Calculated properties

SiC2 (P42/mmc) by DFT-r2SCAN -> energy of formation 0.4 eV/atom
ZnBeTeSe (R3m) by r2SCAN+rVV10 -> energy of formation -0.7 eV/atom
Mg<sub>2</sub>GeS<sub>4</sub> (Imma, No. 74) by r2SCAN+rVV10 -> energy of formation -1.0 eV/atom
FeNi2 (Pnma) by DFT-r2SCAN -> energy of formation -0.1 eV/atom
MgMn<sub>4</sub>S<sub>5</sub> (I4/mmm, No. 139) by DFT-r2SCAN -> energy of formation -1.2 eV/atom
Al<sub>2</sub>CO (aluminum monoxycarbide) (I-42d, No. 122) by DFT-HSE06 -> energy of formation -1.3 eV/atom
WRu<sub>3</sub> (P-6m2, No. 187) by DFT-r2SCAN -> energy of formation 0.1 eV/atom
aurostibite (gold diantimonide) by r2SCAN+rVV10 -> energy of formation -0.1 eV/atom; vs experimental value: formation enthalpy -16.2 kJ/mol (298 K, solution calorimetry in liquid Sb)
AgFeS<sub>2</sub> (silver iron sulfide) (I-42d, No. 122) by DFT-r2SCAN -> energy of formation -0.4 eV/atom
Y<sub>2</sub>ZrB<sub>6</sub> (P6/mmm, No. 191) by DFT-r2SCAN -> energy of formation -0.8 eV/atom
InTe (P63/mmc) by HSE06+D3 -> energy of formation -0.4 eV/atom; vs experimental value: InTe (I4/mcm): formation enthalpy -17.2 kcal/mol (298 K)
CaFe2O4-type BaLa<sub>2</sub>O<sub>4</sub> by DFT-r2SCAN -> energy of formation -3.4 eV/atom
Lu<sub>2</sub>Ir<sub>5</sub>InB<sub>2</sub> (Cmmm, No. 65) by DFT-r2SCAN -> energy of formation -0.7 eV/atom
GeBr4 (P21/c) by r2SCAN+rVV10 -> energy of formation -0.7 eV/atom
Sn<sub>2</sub>Ge (I4<sub>1</sub>/amd, No. 141) by DFT-r2SCAN -> energy of formation 0.0 eV/atom
K<sub>3</sub>As<sub>4</sub>OBr<sub>2</sub>Cl<sub>4</sub>F<sub>7</sub> (P1, No. 1) by DFT-HSE06 -> energy of formation -1.8 eV/atom